At the r2SCAN+D3(BJ) level, a 2D form of antimony tritelluride (space group R3̄m, no. 166) (layer count 1) shows an ionization potential of 5.01 eV.

According to DFT-PBE, ordered RuP₀.₅As₀.₅(010) surface (space group Pmc2₁, no. 26) (12.9 Å thick) has a work function of 4.16 eV.

At the PET-OMat-S (machine-learned potential) level, CuSn₄ (space group Ccce, no. 68) shows a formation energy of 0.01 eV per atom.

At the MACE-MPA-0 (machine-learned potential) level, GeO₈Ti₃ (space group C2/m, no. 12) shows a volume of 10.4 Å³ per atom.

At the DFT (LDA) level, a sheet of GaSe shows an ionization potential of 5.90 eV.

According to DFT-PBE, a neutral P-on-Nb antisite defect in niobium monophosphide (space group I4₁md, no. 109) (Nb-rich environment, 36 atoms per supercell) has a formation energy of 6.19 eV.

At the DFT-PBE level, the (100) surface of WRuO4 (space group Cmmm) (10.1 Å film) (remark: doubtful: it includes the strain energy of another functional's geometry) shows a surface energy of 1.55 J/m².

According to r2SCAN+rVV10, Bi substituting for Mo in a sheet of ordered W₀.₅Mo₀.₅Te₂ (1 of 6 replaced) (remark: doubtful: it includes the strain energy of another functional's geometry) has a substitution energy of 2.95 eV.

At the DFT-PBEsol level, ordered AlP₀.₅As₀.₅(112̄0) surface (space group P3m1, no. 156) (5.9 Å thick) shows a mean distance to the nearest neighbour of 2.365 Å, a distance between the film's outermost nuclei of 4.468 Å and a shortest distance between two atoms of 2.314 Å.

At the revPBE+U level, lead zirconate titanate 50/50 (space group R3m, no. 160) shows a volume of 14.2 Å³ per atom.

At the DFT-PBEsol level, Re₂Ta(110) surface (space group I4/mmm, no. 139) (6.7 Å thick) shows a mean distance to the nearest neighbour of 2.630 Å, a distance between the film's outermost nuclei of 4.592 Å and a shortest distance between two atoms of 2.584 Å.

At the DFT-PBEsol level, a (111) thin film of FeNi₃ (approximately 8 Å thick, with Co on the outermost Ni sites) shows a density of states within about 0.2 eV of the Fermi level of 0.953 states/eV per atom and a largest spin moment on one atom of 2.775 μB.

At the PET-OMAD-S (machine-learned potential) level, beta-moly disilicide(112̄0) surface (8.4 Å thick) shows a surface energy of 2.28 J/m².

According to DFT-PBEsol, a 2D form of Bi₂Sb₂Se₅Te has an ionization potential of 5.61 eV.

At the DFT (LDA) level, ordered Ta₀.₅Nb₀.₅N(112̄0) surface (space group P6̄m2, no. 187) (8.9 Å thick) shows a work function of 4.11 eV.

At the DFT (LDA) level, O₄SnTi(010) surface (space group Cmmm, no. 65) (10.0 Å thick) shows an ionization potential of 7.47 eV.

At the rev-vdW-DF2 level, a neutral Nb vacancy in NbS₂Te₂W (space group P6̄m2, no. 187) (simulation box of 24 atoms) shows a density of states within about 0.4 eV of the Fermi level of 0.381 states/eV per atom.

At the rev-vdW-DF2 level, a 2D form of chromium phosphorus tetrasulfide (space group C2/m, no. 12) (layer count 1) shows a cleavage energy of 0.30 J/m².

At the DFT (LDA) level, orthorhombic perovskite sodium magnesium trifluoride(001) surface (10.7 Å thick) shows an electron affinity of 2.64 eV.

At the HSE06@PBE level, wurtzite gallium monophosphide(112̄0) surface (space group P6₃mc, no. 186) (11.5 Å thick) shows a theoretical band gap of 2.17 eV. When GaP (P63mc) is measured, the band gap is 2.19 eV (nanostructure, film, 10 K, photoluminescence excitation).

According to DFT-PBE, AuPdSn₈(010) surface (space group C222, no. 21) (11.6 Å thick) has a work function of 3.87 eV.

According to DFT (LDA), CNa₄O₆Zr(100) surface (space group C2, no. 5) (14.0 Å thick) has an electron affinity of 1.82 eV.

According to PBE+rVV10L, I substituting for S in WS2 (space group P63/mmc) (1 in 16) has a theoretical widest gap near the Fermi level of 0.525 eV and a theoretical gap between filled and empty levels of 0.000 eV. Measurements on undoped WS2 (layer-type, P63/mmc) find a band gap of 1.35 eV.

According to DFT-PBEsol, Mg substituting for In (site 2 of 5) in ordered InAs₀.₄Sb₀.₆ (space group R3m, no. 160) (x_Mg = 20%) (remark: doubtful) has a density of states within about 0.4 eV of the Fermi level of 0.314 states/eV per atom.